Simulation summary

Crystal, Space group, Case, Functional, Result, experiment
alpha-zinc dichloride, -, -, PBE+D3, V/N 25.1 A^3/atom, ZnCl2 (P21/c): volume = 25.10 Å³/atom (diffraction)
rock-salt cadmium(II) oxide (0 0 1), -, t_film = 12.0 Å, optB86b-vdW, E_vac − EF 5.18 eV, -
GeS2, P42/nmc, "sheet, 1 layer", HSE06@PBE, calculated band gap 2.55 eV, bulk GeS2 (phase not stated): band gap = 3.4 eV
Hg2 S4 Se1 Zn3 (0 1 0), Imm2, t_film = 5.9 Å, LDA, calculated smallest direct gap 1.066 eV, -